Within DFT-PBE, the (010) orthorhombic TiVO4 surface in #65 (6.6 Å film) is found to have a maximum spin magnetic moment on a single atom of 0.991 μ_B.

monoclinic ordered Al0.5In0.5GaZnO4 in #12 was studied in DFT-PBE, where its ΔE_mix vs. Imma InGaZnO4 and Imma AlGaZnO4 equals 16.74 meV per atom.

The (11-20) surface of trigonal BaSi2 in P-3m1 (8.2 Å film) was studied in DFT-PBE, where its mean nearest-neighbour (NN) spacing equals 2.762 angstrom, its film thickness t from the outermost nuclear positions equals 6.752 angstrom and its shortest interatomic distance d_min equals 2.371 angstrom.

Within rVV10, monoclinic SnPbGe2Se4 in #6 is found to have a hole effective mass (harmonic mean over directions) of 0.356 m₀, a GH of 14.52 GPa, a Hill-averaged Young's modulus of 37.41 GPa, a highest Gamma-point phonon wavenumber of the calculated cell of 201.7 cm⁻¹ and a Poisson's ratio (Hill) of 0.288.

Within DFT-PBEsol, a (100)-oriented slab of ordered PtGe0.5Si0.5 (about 7 Å thick ({110} on the underlying tetragonal axes), with Sn for the outermost Ge) is found to have a mean nearest-neighbour (NN) spacing of 2.466 angstrom, a thickness between the outermost atoms of 6.264 angstrom and a nearest-neighbour separation between a substitutional atom and the host film of 2.567 angstrom.

Within DFT-PBEsol, the (100) tetragonal Cu2TlSe2 surface in #139 (7.6 Å film) is found to have an electronic density of states near the Fermi level (within about 0.2 eV) of 0.541 states/eV per atom.

Within DFT-PBEsol, a W-for-Cr substitution in cubic ordered Ba0.5Sr0.5CrO3 in #225 (1 in 8) is found to have a total magnetization of the cell of 1.671 μ_B and a maximum spin magnetic moment on a single atom of 1.909 μ_B.

Within DFT (r2SCAN), hexagonal Ag2Cr3Se6Te in #189 (remark: doubtful: it includes the strain energy of another functional's geometry) is found to have a formation enthalpy of -0.25 eV atom⁻¹.

Neutral H at an interstitial site in cubic carbon in #227 (54-atom cell) was studied in DFT-PBE, where its maximum spin magnetic moment on a single atom equals 0.416 μ_B.

Within LAK, a neutral Al vacancy (next to 4 As) in Al5PAs3Sb in R3m (40-atom cell) (remark: doubtful: the moment doesn't fit the electron count, so bands are partly filled on this k-mesh) is found to have a total magnetization of the cell of 1.222 μ_B and a maximum spin magnetic moment on a single atom of 0.285 μ_B.

Within MACE-MPA-0 (machine-learned potential), trigonal ordered Al0.75In0.25GaO3 in #164 is found to have a Debye temperature from elastic constants of 576.5 K.

Within DFT (r2SCAN), half-Heusler lithium zinc antimonide is found to have a polycrystalline P-wave velocity of 4.195 km/s, a shear sound speed (polycrystalline) of 2.490 km/s and a Debye temperature from elastic constants of 296.4 K.

Within DFT-PBE, the (11-20) rhombohedral AsP surface in #160 (21.8 Å film) (remark: doubtful: it includes the strain energy of another functional's geometry) is found to have a surface formation energy of 0.61 J/m^2.

Within DFT-PBEsol, a (101) film of BaZn2As2 (about 12 Å thick (on the ordered crystal's own axes)) is found to have an electron affinity χ of 4.12 eV.

Within vdW-DF-cx, a N-for-O substitution in anatase-type tin dioxide in #141 (1 in 20) is found to have a total magnetization of the cell of 1 μ_B and a maximum spin magnetic moment on a single atom of 0.885 μ_B.

Within r²SCAN+rVV10, a neutral Co-site vacancy (site 1 of 2) in hexagonal TiMoCo6 in #187 (24-atom cell, from the pure elements) is found to have a formation energy of 2.05 eV.

Neutral F at an interstitial site in monoclinic ordered Ge0.5Si0.5O2 in #5 (36-atom cell) was studied in r²SCAN+D3(BJ), where its total magnetization of the cell equals 1 μ_B and its maximum spin magnetic moment on a single atom equals 0.476 μ_B.

A neutral Se vacancy (site 5 of 7) in Te5Se7 in P1 (36-atom cell, Se-rich) was studied in DFT-PBEsol, where its formation energy equals 0.97 eV.

Within PET-OMat-S (machine-learned potential), rhombohedral ordered In0.4Al0.6As0.8Sb0.2 in #160 (remark: without LO-TO splitting) is found to have a maximum zone-center phonon frequency (no LO-TO splitting) of 359 cm⁻¹.

Within PBEsol+D3(BJ), a Sb-for-Se substitution (site 3 of 3) in monoclinic ordered CdSe0.5Te0.5 in #8 (16.7% Sb) is found to have a computed largest energy gap near the Fermi level of 0.471 eV and a computed gap between the highest occupied and lowest unoccupied levels of 0.000 eV.

Within SCAN, tetragonal Ag2ReTcO8 in #82 is found to have a computed largest energy gap near the Fermi level of 1.901 eV and a computed gap between the highest occupied and lowest unoccupied levels of 1.901 eV.

Within DFT (LDA), the (11-20) wurtzite gallium phosphide surface (9.6 Å film) is found to have an electron affinity χ of 4.16 eV. Experimentally, GaP (F-43m) has an electron affinity of 4 eV (300 K).

A freestanding sheet of Al5InTe3Se3 was studied in hybrid DFT (HSE06), where its computed band gap equals 2.44 eV.

LiZnP in F-43m was studied in DFT-PBE, where its atomic volume equals 15.8 A^3/atom. As measured, it has a volume of 16.08 Å³/atom (diffraction).

the (110) CsCl-type PdAl surface (6.5 Å film) was studied in DFT-PBEsol, where its surface formation energy equals 1.42 J/m^2.

TiMoN in I41md was studied in PET-OMat-S (machine-learned potential), where its formation enthalpy equals -0.86 eV atom⁻¹.

Within DFT-PBE, the (101) tetragonal ditantalum silicide surface in #140 (9.7 Å film) is found to have an electron work function of 3.98 eV.

Within HSE06@PBE, a C-for-N substitution (site 1 of 8) in monoclinic ordered Ge1.5Si1.5N4 in #6 (6.25% C) is found to have a computed gap between the highest occupied and lowest unoccupied levels of 1.833 eV, a total magnetization of the cell of 1 μ_B and a maximum spin magnetic moment on a single atom of 0.233 μ_B.

Within MACE-MPA-0 (machine-learned potential), a neutral S vacancy (site 3 of 3) in MoSTe in Cm (27-atom cell, from the pure elements) (remark: doubtful: it includes the strain energy of another functional's geometry) is found to have a formation energy of 3.00 eV.

hexagonal ordered InGa0.5Al0.5O3 in #187 was studied in PBE0@PBE, where its computed largest energy gap near the Fermi level equals 3.896 eV and its computed gap between the highest occupied and lowest unoccupied levels equals 3.896 eV.

The (100) surface of SiO2 in Pna21 (5.1 Å film) was studied in LAK, where its E_vac − E_VBM equals 8.82 eV. In the lab, SiO2 (amorphous) shows an ionisation energy of 9.4 eV.

Within DFT-PBEsol, a neutral Pd-site vacancy (8-fold site) in hexagonal Pd6AlBBi in #174 (27-atom cell) is found to have an electronic density of states near the Fermi level (within about 0.4 eV) of 0.358 states/eV per atom.